Calculated properties

Within HSE06, Hg3 Mg1 S4 [No. 156] (+4.5% shear, axes [1-100] and [0001]) is found to have a frequency of the lowest Γ-point optical mode (negative values denote imaginary frequencies) of 24.20 1/cm.

Within PET-OMat-S (machine-learned potential), Au1 Cu1 I4 Rb1 Tl1 [No. 5] ([100] axis strained uniaxially by +1%) (remark: without LO-TO splitting) is found to have an ω_max(Γ) of 244 1/cm.

Within HISS, Al2 Cu3 Ir1 Ta2 [No. 99] (fixed Ta2Ru3IrAl2 cell) is found to have a mean density of states in a window of roughly ±0.2 eV centred on EF of 0.466 states/eV per atom.

Cu4Zr2Se3S3 [Cm] was studied in r2SCAN (remark: without LO-TO splitting), where its ω_max(Γ) equals 364 1/cm.

Ca1 Fe2 Si2 [No. 139] was studied in HSE12, where its net spin moment equals 1.21 Bohr magnetons per atom.

Within r2SCAN, BaSrCa2Zn [P4/mmm] is found to have a c-axis resistivity–mean free path product of 21.17 10⁻¹⁶ Ω m².

chalcopyrite BeSnAs2 [No. 122] was studied in r2SCAN, where its bulk modulus equals 68 GPa.

Ni2 Pd1 Pt1 Si2 [No. 99] ([001] axis strained uniaxially by +1.6%) was studied in r2SCAN, where its lattice parameter a equals 3.523 Å, its unit cell dimension c equals 6.117 Å, its density ρ equals 10.39 g/cm³, its average nearest-neighbor distance ⟨dNN⟩ equals 2.334 Å, its minimum first-shell coordination distance d_min of Pt equals 2.400 Å and its maximum distance from Pt to its first-shell neighbors equals 2.987 Å.

α-quartz SiO2 [P3221] was studied in SCAN+rVV10, where its V/N equals 12.3 Å3/atom. As measured, it has a volume of 12.58 Å³/atom (diffraction).

Within LDA, Ba1 Sb1 [No. 187] is found to have a V/N of 40.3 Å3/atom.

Within r2SCAN, Bi1 Ca3 N1 [No. 194] is found to have a V/N of 24.9 Å3/atom. In experiments on Bi1 Ca3 N1 (Pm-3m), the volume is 23.36 Å³/atom (diffraction).

Within PBEsol, K2Te [Fm-3m] (+4.5% uniaxial strain along [001]) is found to have a strain energy per atom of 5.206 meV/atom and a uniaxial tensile stress (negative in compression) of 0.867 GPa.

Zn4S3Te [I-42m] was studied in Stillinger-Weber (force field), where its GH equals 34.66 GPa, its Young's modulus (Voigt–Reuss–Hill average) equals 91.50 GPa, its c11 equals 120.3 GPa, its c12 equals 66.83 GPa, its c13 equals 67.15 GPa and its c33 equals 119.2 GPa.

Within r2SCAN, Ac2 Cs2 S3 Se1 [No. 6] (+1.6% [100] uniaxial strain, lateral dimensions fixed) (remark: without LO-TO splitting) is found to have an ω_max(Γ) of 228 1/cm.

Within N12, In2 Nb1 O8 Ta1 [No. 3] (remark: doubtful: it includes the strain energy of another functional's geometry) is found to have an energy of mixing ΔE_mix (reference states: InTaO4 and InNbO4, both in space group P2/c) of -0.052 meV/atom.

As2 B5 N3 [No. 44] was studied in LDA, where its mean density of states in a window of roughly ±0.2 eV centred on EF equals 0.042 states/eV per atom.